First-principles data

BaSnHf₂O₆ [#123] by MACE-MPA-0 (machine-learned potential) => softest optical mode frequency at q = 0 (negative if unstable) -140.3 cm^-1
zinc-blende SiGe, ε_biax = -1.6% in the (110) plane by PBE => softest optical mode frequency at q = 0 (negative if unstable) 403.0 cm^-1
GaAlN₂ [#160], +1.5% strain along the [112̄0] axis, no transverse cell relaxation by PBEsol => softest optical mode frequency at q = 0 (negative if unstable) 176.8 cm^-1, average electronic part of the relative permittivity 5.240 [experimental value: Al0.5Ga0.5N (alloy, P63mc): electronic permittivity = 4.4 (film, in the basal plane, infrared ellipsometry)]
CsLiH4SO5 [Cm], +1.5% biaxial strain in the (001) plane by PBE => softest optical mode frequency at q = 0 (negative if unstable) 40.23 cm^-1, average electronic part of the relative permittivity 2.404, n_avg (long-wavelength limit, mean over directions) 1.550
MoSSe [P-3m1], -4.5% biaxial strain in the (0001) plane by rev-vdW-DF2 => softest optical mode frequency at q = 0 (negative if unstable) 24.97 cm^-1
zinc-blende GaAs [#216], ε_biax = -1% in the (001) plane by bond-order (force field) => softest optical mode frequency at q = 0 (negative if unstable) 308.4 cm^-1
MgCdSe₂ [#160], ε_biax = +1% in the (101̄0) plane by r2SCAN => softest optical mode frequency at q = 0 (negative if unstable) 45.39 cm^-1, average electronic part of the relative permittivity 5.217, n_avg (long-wavelength limit, mean over directions) 2.284
FeCo [#221] by PBE => softest optical mode frequency at q = 0 (negative if unstable) 261.4 cm^-1
Ni₂SSe [#187] by PET-MAD-S 1.6 (machine-learned potential) => softest optical mode frequency at q = 0 (negative if unstable) 98.31 cm^-1
IrPt₃Si₄ [#107] by MACE-MPA-0 (machine-learned potential) => softest optical mode frequency at q = 0 (negative if unstable) 67.09 cm^-1
Ga₂InSbAs₂ [#156] by vdW-DF-C09 => softest optical mode frequency at q = 0 (negative if unstable) 27.78 cm^-1
2H-ZnS by PBEsol => softest optical mode frequency at q = 0 (negative if unstable) 66.88 cm^-1, average electronic part of the relative permittivity 5.990 [experimental value: ZnS (phase not stated): electronic permittivity = 5.13 (single crystal, square of refractive index extrapolated to long wavelength, prism refraction)]
Li₂AuGa [#216] by PET-OMAD-S (machine-learned potential) => softest optical mode frequency at q = 0 (negative if unstable) 133.8 cm^-1
Mo4Se4TeS3 [Cm] by PET-OMAD-S+D3(BJ) (machine-learned potential) => softest optical mode frequency at q = 0 (negative if unstable) 33.50 cm^-1
PtSe₂, nanosheet, uniaxial ΔL/L0 = -0.5% along the in-plane direction orthogonal to a shortest lattice vector by r2SCAN => softest optical mode frequency at q = 0 (negative if unstable) 177.8 cm^-1
KInSe₂ [#115] by SevenNet-l3i5 (machine-learned potential) => softest optical mode frequency at q = 0 (negative if unstable) 44.45 cm^-1
YIn2AlN4 [Pm] by PBEsol => softest optical mode frequency at q = 0 (negative if unstable) 87.63 cm^-1
BC₂As [#25] by PET-MAD-S 1.6 (machine-learned potential) => softest optical mode frequency at q = 0 (negative if unstable) 359.9 cm^-1
In2AlN2As [P3m1] by PET-OMat-S (machine-learned potential) => softest optical mode frequency at q = 0 (negative if unstable) 31.89 cm^-1
Si [#12], +1.6% biaxial strain in (001), no Poisson relaxation by GFN1-xTB (tight binding) => softest optical mode frequency at q = 0 (negative if unstable) 93.03 cm^-1
SrAgSi₃ [#107] by PET-MAD-S 1.6 (machine-learned potential) => softest optical mode frequency at q = 0 (negative if unstable) 94.39 cm^-1
In3Ga2P3As2 [R3m] by SevenNet-0 (machine-learned potential) => softest optical mode frequency at q = 0 (negative if unstable) 38.14 cm^-1
Li₂MnO₂ [#71] by PBEsol (remark: not the ground state; doubtful: the run may have ended in a false, metastable or unconverged electronic or spin state) => softest optical mode frequency at q = 0 (negative if unstable) 262.7 cm^-1
CdHgPCl [#25], ε_biax = -2.4% in the (010) plane by PBE => softest optical mode frequency at q = 0 (negative if unstable) 51.05 cm^-1
hexagonal-diamond Ge [P63/mmc], -0.8% biaxial strain in the (10-10) plane by optB86b-vdW (remark: doubtful: the k-mesh, or the interpolation on it, may be too coarse) => softest optical mode frequency at q = 0 (negative if unstable) 42.93 cm^-1
gamma-TiAl, ε_biax = +2.4% in the (100) plane by MEAM (force field) => softest optical mode frequency at q = 0 (negative if unstable) 214.9 cm^-1
In₆SbBi [#187] by PET-MAD-S 1.6 (machine-learned potential) => softest optical mode frequency at q = 0 (negative if unstable) -56.15 cm^-1
Ba₂SnPbO₆ [#225] by MACE-MPA-0+D3(BJ) (machine-learned potential) => softest optical mode frequency at q = 0 (negative if unstable) -108.7 cm^-1
KNbO₃ [#221] by PBE => softest optical mode frequency at q = 0 (negative if unstable) -231.8 cm^-1
MgCd₂HgO₄ [#160] by CHGNet 0.3.0 (machine-learned potential) => softest optical mode frequency at q = 0 (negative if unstable) 33.97 cm^-1
HgZnSe₂ [#156], at the lattice parameters of HgZnS₂ by PBEsol => softest optical mode frequency at q = 0 (negative if unstable) -25.07 cm^-1
Pt₃Pd₂Ni₂ [#160] by MACE-MPA-0 (machine-learned potential) => softest optical mode frequency at q = 0 (negative if unstable) 35.66 cm^-1